DFT results

## SnGe7 (#121)
WC results
volume per atom: 24.3 Å³/atom

## Mn4HgSTe4 (#160)
PBEsol results
remark: not the ground state
enthalpy of formation: 0.03 eV atom⁻¹

## BaInAl2Ge (Imm2)
HSEsol results
calculated band gap: 0.00 eV

## CdCN2 (cadmium cyanamide) (#166)
r²SCAN+D3(BJ)-ATM results
volume per atom: 13.1 Å³/atom
lab value: volume 13.10 Å³/atom (diffraction)

## Ge2N2O (I4/mmm)
PBEsol results
remark: doubtful: two programs disagree under PBEsol
lowest zone-center optical phonon frequency (negative if imaginary): 68.08 cm-1

## ZrIrCu (Cmcm), at 20 GPa
r2SCAN results
cell parameter a: 4.082 Å
b-axis lattice constant: 8.879 Å
length of lattice vector c: 4.958 Å
ρ: 12.83 g/cm3
mean NN distance: 2.558 Å
min. Zr–1NN distance: 2.651 Å

## SrMg2H6 (#162), -1.5% biaxial strain in the (11-20) plane
r2SCAN results
lowest zone-center optical phonon frequency (negative if imaginary): 91.30 cm-1

## Au (gold), +3% biaxial strain in the (111) plane
r²SCAN+rVV10 results
ρ0λ within the basal plane: 8.682 10⁻¹⁶ Ω m²
ρ0 × λ (∥ c): 8.408 10⁻¹⁶ Ω m²
mean in-plane normal stress in the tension-positive convention: 3.384 GPa

## RhAsSe (#198)
HSE06 results
volume per atom: 17.4 Å³/atom

## CsRbSbF5 (Amm2), +1.6% biaxial strain in the (100) plane, other dimensions held
r2SCAN results
calculated smallest direct gap: 5.352 eV

## ZrZnSn2 (#123)
optB88-vdW results
enthalpy of formation: -0.17 eV atom⁻¹

## Al2BP2As (P3m1), +0.5% biaxial strain in the (0001) plane
B3LYP results
calculated smallest direct gap: 2.555 eV

## MoRhPt2Al4 (#99)
HSE06 results
calculated band gap: 0.00 eV

## Si3Ge2Sn (#44)
PBEsol results
remark: doubtful: the gap is so narrow that the bands may be inverted
me*: 0.25 m0

## Cs4TeSe (P4/mmm)
PBEsol+D3(BJ)-ATM results
lowest zone-center optical phonon frequency (negative if imaginary): 38.54 cm-1
average electronic part of the relative permittivity: 3.794
directionally averaged long-wavelength refractive index: 1.948

## RhAu (P4/mmm)
PBEsol results
magnetization M: 0.13 μB per atom